ditantalum pentoxide (Ta2O5) (I4/mmm, tetragonal) by DFT-r2SCAN => lattice constant a 5.246 Å, lattice constant c 9.555 Å, density 5.580 g/cm³, mean distance to the nearest neighbour 1.906 Å [lab value: Ta2O5 (rhombic): density = 8.2 g/cm³]
Sc7InN8 (C2/m), +0.75% uniaxial strain along [010] by DFT-PBE => lattice constant a 10.15 Å, lattice constant b 4.573 Å, lattice constant c 9.071 Å, density 4.775 g/cm³, mean distance to the nearest neighbour 2.233 Å, shortest distance from Sc to its first shell of neighbours 2.194 Å
Ga2TeSe (P-6m2), at 4 GPa by PBE+D3(BJ) => lattice constant a 3.845 Å, lattice constant c 15.38 Å, density 5.834 g/cm³, mean distance to the nearest neighbour 2.468 Å, shortest distance from Se to its first shell of neighbours 2.484 Å, longest distance from Se to its first shell of neighbours 2.484 Å
ordered Mg0.375Cd0.5Hg0.125Se (Pm, monoclinic), biaxially strained by -2% in the (010) plane by DFT (LDA) => lattice constant a 7.139 Å, lattice constant b 4.330 Å, lattice constant c 13.47 Å, density 5.404 g/cm³, mean distance to the nearest neighbour 2.550 Å, shortest distance from Se to its first shell of neighbours 2.524 Å
ordered Ge0.7Si0.3 (R3m, rhombohedral), biaxially strained by +1.6% in the (10-10) plane by DFT-PBE => lattice constant a 4.008 Å, lattice constant c 49.85 Å, density 4.210 g/cm³, mean distance to the nearest neighbour 2.448 Å, shortest distance from Si to its first shell of neighbours 2.390 Å, longest distance from Si to its first shell of neighbours 2.472 Å
Ni2Pd3Co (Amm2, orthorhombic), biaxially strained by +1% in the (001) plane by DFT-PBEsol => lattice constant a 4.340 Å, lattice constant b 2.670 Å, lattice constant c 13.33 Å, density 10.66 g/cm³, mean distance to the nearest neighbour 2.531 Å, shortest distance from Pd to its first shell of neighbours 2.518 Å
ordered Mg0.5Zn0.5SnO3 (R3, rhombohedral), under an applied pressure of 4 GPa by DFT-PBEsol => lattice constant a 5.261 Å, lattice constant c 13.93 Å, density 6.314 g/cm³, mean distance to the nearest neighbour 2.024 Å, shortest distance from Mg to its first shell of neighbours 2.033 Å, longest distance from Mg to its first shell of neighbours 2.156 Å
Mn6Er2As5 (I4/mmm, tetragonal) by DFT-PBE => lattice constant a 3.839 Å, lattice constant c 28.68 Å
ordered In0.5Ga0.5P0.5As0.5 (P3m1, trigonal), -2% [0001] uniaxial strain by DFT-PBEsol => lattice constant a 4.082 Å, lattice constant c 19.75 Å, density 5.077 g/cm³, mean distance to the nearest neighbour 2.439 Å, shortest distance from In to its first shell of neighbours 2.509 Å, longest distance from In to its first shell of neighbours 2.608 Å
PbZr2O3 (P-6m2, hexagonal) by DFT-PBEsol => lattice constant a 3.131 Å, lattice constant c 10.11 Å, density 8.467 g/cm³, mean distance to the nearest neighbour 2.324 Å, shortest distance from Pb to its first shell of neighbours 3.008 Å, longest distance from Pb to its first shell of neighbours 3.131 Å
Al4Ag (P-6m2, hexagonal), biaxially strained by +2% in the (11-20) plane by DFT-PBEsol => lattice constant a 2.912 Å, lattice constant c 23.15 Å, density 4.312 g/cm³, mean distance to the nearest neighbour 2.808 Å, shortest distance from Ag to its first shell of neighbours 2.786 Å, longest distance from Ag to its first shell of neighbours 2.912 Å
CrMo2NbN4 (P2/m, monoclinic), +1.5% [100] uniaxial strain by DFT-PBEsol => lattice constant a 4.943 Å, lattice constant b 2.815 Å, lattice constant c 5.538 Å, density 8.465 g/cm³, mean distance to the nearest neighbour 2.118 Å, shortest distance from Mo to its first shell of neighbours 2.128 Å
AlTi5I2 (I4/mmm, tetragonal), -3% [001] uniaxial strain by PBE+D3(BJ) => lattice constant a 3.932 Å, lattice constant c 21.35 Å, density 5.233 g/cm³, mean distance to the nearest neighbour 2.799 Å, shortest distance from I to its first shell of neighbours 2.856 Å, longest distance from I to its first shell of neighbours 2.856 Å
Zn3Ru8Eu (I4_1/amd, tetragonal) by PBE+U => lattice constant a 10.36 Å, lattice constant c 7.050 Å
Co2W2CS (Pmn2_1, orthorhombic), +3% [010] uniaxial strain by DFT-PBE => lattice constant a 3.819 Å, lattice constant b 5.397 Å, lattice constant c 6.650 Å, density 12.83 g/cm³, mean distance to the nearest neighbour 2.060 Å, shortest distance from Co to its first shell of neighbours 1.954 Å
cubic barium metatitanate (Pm-3m, cubic), biaxially strained by -2% in the (111) plane by DFT-PBE => lattice constant a 3.991 Å, density 6.097 g/cm³, mean distance to the nearest neighbour 2.155 Å, shortest distance from Ti to its first shell of neighbours 1.995 Å, longest distance from Ti to its first shell of neighbours 1.995 Å, strain normal to the (111) plane 1.090 % [lab value: unstrained BaTiO3 (cubic perovskite, Pm-3m): a = 4.012 Å (above 200 C), density = 6 g/cm³]
Al3MoTi4 (Cm, monoclinic), biaxially strained by -2% in the (100) plane by DFT-r2SCAN => lattice constant a 10.12 Å, lattice constant b 9.006 Å, lattice constant c 2.778 Å, density 4.842 g/cm³, mean distance to the nearest neighbour 2.695 Å, shortest distance from Ti to its first shell of neighbours 2.670 Å
HfZrSi3 (Cc), -1.2% biaxial strain in the (001) plane by DFT-r2SCAN => lattice constant a 5.430 Å, lattice constant b 13.13 Å, lattice constant c 5.241 Å, density 7.316 g/cm³, mean distance to the nearest neighbour 2.569 Å, shortest distance from Si to its first shell of neighbours 2.451 Å
CaGa2P2 (P63/mmc) by DFT-PBE => lattice constant a 3.869 Å, lattice constant c 16.53 Å, density 3.741 g/cm³, mean distance to the nearest neighbour 2.544 Å, shortest distance from Ca to its first shell of neighbours 2.928 Å, longest distance from Ca to its first shell of neighbours 2.928 Å [lab value: a = 3.824, c = 16.393 Å (hexagonal, single crystal, 200 K), density = 3.853 g/cm³ (hexagonal, single crystal, 200 K, X-ray density)]
ordered NiSi0.25Ge0.75 (Pm, monoclinic), biaxially strained by +3% in the (010) plane by DFT-PBE => lattice constant a 5.515 Å, lattice constant b 3.283 Å, lattice constant c 5.974 Å, density 7.380 g/cm³, mean distance to the nearest neighbour 2.354 Å, shortest distance from Si to its first shell of neighbours 2.294 Å
Sr2Hf2O5Te (I422), at 2 GPa by DFT-PBEsol => lattice constant a 5.800 Å, lattice constant c 9.661 Å, density 7.560 g/cm³, mean distance to the nearest neighbour 2.326 Å
BiCuS2 (Pnma, orthorhombic), biaxially strained by +1.2% in the (001) plane by DFT-PBE => lattice constant a 6.359 Å, lattice constant b 3.996 Å, lattice constant c 14.27 Å, density 6.168 g/cm³, mean distance to the nearest neighbour 2.394 Å, shortest distance from S to its first shell of neighbours 2.301 Å [lab value: BiCuS2 (Pnma): a = 6.134, b = 3.911, c = 14.548 Å (diffraction, on the paper's own axes); unstrained BiCuS2 (emplectite, Pnma): density = 6.38 g/cm³]
CuNa2F4 (P2_1/c, monoclinic), biaxially strained by -0.75% in the (100) plane by DFT-PBEsol => lattice constant a 3.322 Å, lattice constant b 9.147 Å, lattice constant c 5.588 Å, density 3.632 g/cm³, mean distance to the nearest neighbour 2.015 Å, shortest distance from F to its first shell of neighbours 1.898 Å [lab value: CuNa2F4 (P21/c): a = 3.267 Å (single crystal, single-crystal X-ray diffraction, on the paper's own axes)]
1T-NbTe2 (P-3m1), +1.5% biaxial strain in the (0001) plane by PBE+D3(BJ) => lattice constant a 3.689 Å, lattice constant c 6.514 Å, density 7.530 g/cm³, mean distance to the nearest neighbour 2.798 Å, shortest distance from Nb to its first shell of neighbours 2.798 Å, longest distance from Nb to its first shell of neighbours 2.798 Å [lab value: NbTe2 (P-3m1): a = 3.66 Å (nanostructure); unstrained NbTe2 (C2/m): density = 7.6 g/cm³]